Crystal  Symmetry  Functional  Remark  Result  experimental value
AgMgPO$_{4}$  P$\bar{1}$  DFT-HSE06  -  calculated direct band gap 3.67 eV; calculated band gap including spin-orbit coupling 3.57 eV  -
AgC2O2  P21/c  DFT-HSE06  -  calculated direct band gap 2.86 eV; calculated band gap including spin-orbit coupling 2.77 eV  -
Fr$_{2}$SnO$_{3}$  Cmcm  DFT-r2SCAN  -  calculated direct band gap 2.84 eV; calculated band gap including spin-orbit coupling 2.82 eV; calculated lowest direct energy gap with spin–orbit effects 2.82 eV  -
C$_{6}$H$_{5}$ClIN  P2$_{1}$2$_{1}$2$_{1}$  r2SCAN+rVV10  -  calculated direct band gap 3.24 eV; calculated band gap including spin-orbit coupling 3.19 eV  -
C11H20Cl3GaN2  P-1  DFT-HSE06  -  calculated direct band gap 5.28 eV; calculated band gap including spin-orbit coupling 5.22 eV  -
EuCl3  P21/m  DFT-HSE06  -  calculated direct band gap 1.52 eV  -
Tl$_{3}$WF$_{7}$  R3m  DFT-HSE06  -  calculated direct band gap 1.50 eV  -
Cs$_{3}$Br$_{3}$F  C2/m  r2SCAN+rVV10  -  calculated direct band gap 1.59 eV  -
Zn$_{2}$GeSiN$_{4}$  I$\bar{4}$  DFT-HSE06  -  calculated direct band gap 4.01 eV; calculated band gap including spin-orbit coupling 4.00 eV  -
Cs$_{2}$CuCrS$_{4}$  C2/c  r2SCAN+rVV10  -  calculated direct band gap 0.33 eV  -
RaLa2PtO5  P4/mbm  DFT-HSE06  -  calculated direct band gap 4.02 eV; calculated band gap including spin-orbit coupling 3.57 eV; calculated lowest direct energy gap with spin–orbit effects 3.77 eV  -
Tm3B5O12  Pmna  DFT-r2SCAN  4f levels left out  calculated direct band gap 6.05 eV  -
MoO$_{3}$  Pnma  DFT-HSE06  -  calculated direct band gap 2.99 eV; calculated band gap including spin-orbit coupling 2.97 eV  optical gap 3.1 eV (α, orthorhombic, powder, 298 K, approximate, UV-Vis diffuse reflectance); MoO3 (orthorhombic alpha-MoO3, Pnma): smallest direct gap 3.2 eV (nanostructure, diffuse reflectance spectroscopy)
CuWO4  P-1  DFT-HSE06  -  calculated direct band gap 3.93 eV; calculated band gap including spin-orbit coupling 3.90 eV  CuWO4 (triclinic, wolframite-related, P-1): band gap 2.3 eV (300 K, optical absorption)
Na2PuSe2S  C2/m  DFT-HSE06  -  calculated direct band gap 1.46 eV  -
K$_{3}$AgO$_{2}$  Pnnm  DFT-r2SCAN  -  calculated direct band gap 2.17 eV  -
BaCdBiF  P4/nmm  DFT-HSE06  -  calculated direct band gap 0.75 eV; calculated band gap including spin-orbit coupling 0.11 eV; calculated lowest direct energy gap with spin–orbit effects 0.11 eV  -
HfV2F8  C2/m  r2SCAN+U  -  calculated direct band gap 2.72 eV; calculated band gap including spin-orbit coupling 2.59 eV  -
CsBi(CO$_{3}$)$_{2}$  C2/c  DFT-HSE06  -  calculated direct band gap 5.83 eV; calculated band gap including spin-orbit coupling 4.85 eV; calculated lowest direct energy gap with spin–orbit effects 4.86 eV  -
CsO4RbSb2  C2  DFT-HSE06  -  calculated direct band gap 3.41 eV; calculated band gap including spin-orbit coupling 3.37 eV; calculated lowest direct energy gap with spin–orbit effects 3.40 eV  -
Pr$_{4}$N$_{2}$Se$_{3}$  C2/c  DFT-HSE06  4f levels left out  calculated direct band gap 2.16 eV  -
SrHgPaBr$_{6}$  P$\bar{3}$1c  DFT-HSE06  -  calculated direct band gap 2.74 eV  -
CaMnF$_{6}$  R$\bar{3}$  DFT-HSE06  -  calculated direct band gap 5.55 eV  -
RbNpI$_{2}$Br$_{6}$  P$\bar{1}$  DFT-HSE06  -  calculated direct band gap 1.15 eV  -